DFT results

cadmium(II) telluride (CdTe) (P3m1, no. 156), point defect V_Cd^{0}, supercell size: 36 atoms by GGA-PBEsol => mean outward shift of the defect site's first shell of neighbours -0.285 Å, largest shift of a host atom 0.313 Å
AgCuGa2O4 (P-6m2, no. 187), (11-20) face, 6.0 Å thick by GGA-PBEsol => surface energy 0.98 J/m2
ReMoW2S8, sheet by revPBE => work function 3.99 eV
InGaAl2N4 (I-4), (100) surface, 11.5 Å film by GGA-PBE => electron affinity 4.36 eV
HfTi2N3 (P-3m1) by GGA-PBEsol => lattice constant a 3.059 Å, lattice constant c 7.423 Å
chromium(III) tantalate (CrTaO4) (Cmmm, no. 65), (100) face, 9.7 Å thick by AM05 => net moment 0.49 μB/atom
beta-NaS (P63/mmc) by GGA-PBEsol => lattice constant a 4.456 Å, lattice constant c 10.05 Å, density 2.116 g/cm³, mean distance to the nearest neighbour 2.516 Å, shortest distance between two atoms 2.165 Å; vs measured: a = 4.494, c = 10.228 Å (X-ray rotation and powder photographs), density 2.05 g/cm³ (β, Li2O2 type)
RuRhAl2 (P4/mmm, no. 123), (110) face, 6.3 Å thick by GGA-PBEsol => density of states within about 0.2 eV of the Fermi level 0.792 states/eV per atom
magnesium dicarbide (MgC2) (I4/mmm, no. 139), (001) face, 8.4 Å thick by HSE06@PBE => computed smallest direct gap 4.059 eV
Ga2AlAs2Sb (P3m1, no. 156), point defect Te_As (next to 3 Al and 1 Ga), substituted fraction x = 1/8 by PET-OMat-S (machine-learned potential) => substitution energy 0.42 eV
CaMg2Sb2 (P-3m1), (0001) surface, 14.9 Å film by GGA-PBE => ionization energy 3.62 eV
ScAuGe (P6_3mc, no. 186), point defect Sc_Ge^{0}, supercell size: 36 atoms by r²SCAN => mean outward shift of the defect site's first shell of neighbours 0.028 Å, largest shift of a host atom 0.162 Å
GeSi2 (P-1, no. 2), point defect V_Si^{0} (site 3 of 4), supercell size: 24 atoms by GGA-PBE (remark: doubtful) => net spin moment of the cell 0.103 μB, largest spin moment on one atom 0.015 μB
MoMnCo2P2 (Pmn2_1, no. 31) by SevenNet-l3i5 (machine-learned potential) => volume 11.7 Å³/atom
K2NaCl3 (P-3m1, no. 164), point defect Cd_Na, substituted fraction x = 1/4 by GGA-PBE => net spin moment of the cell 0.999 μB, largest spin moment on one atom 0.346 μB
TiMoPt2Ni2 (Cm, no. 8), (010) face, 4.1 Å thick by r²SCAN => density of states within about 0.2 eV of the Fermi level 1.082 states/eV per atom
Mn2SeSO8 (Amm2, no. 38) by LDA+U => hole mass (harmonic mean over directions) 1.091 m_e, largest spin moment on one atom 4.526 μB
Ta4AlC3 MAX phase by r²SCAN => lattice constant a 3.125 Å, lattice constant c 24.15 Å; vs measured: a = 3.08, c = 23.7 Å (MAX phase)
In3Al2P2As3 (Cm, no. 8), point defect Ge_In (next to 1 As and 3 P), substituted fraction x = 1/9 by DFT-LDA => computed gap between filled and empty levels 0.000 eV
CrAl3O6 (R3), Sn substituting for Al (site 2 of 3), 1 in 12 by GGA-PBE => lattice constant a 4.924 Å, lattice constant c 13.42 Å, mean distance from the doped site to its 6 nearest neighbours 2.078 Å, change in volume per atom 3.684 %
LuGaO3 (C2/m), (001) surface, 11.9 Å film by HSE => computed band gap 3.23 eV
PbFCl-type barium hydride chloride, (100) face, 10.9 Å thick by GGA-PBEsol => surface energy 0.49 J/m2
OsSbSe (P2_1/c, no. 14) by GGA-PBEsol => lattice constant a 6.382 Å, lattice constant b 6.307 Å, lattice constant c 6.425 Å, density 10.91 g/cm³, mean distance to the nearest neighbour 2.506 Å, β of the conventional cell 113.0 °; vs measured: density 10.89 g/cm³ (arsenopyrite type, 298 K, X-ray density)
platinum digermanide (PtGe2) (Pnnm, no. 58), (010) face, 15.7 Å thick by PET-OMat-S (machine-learned potential) => surface energy 0.91 J/m2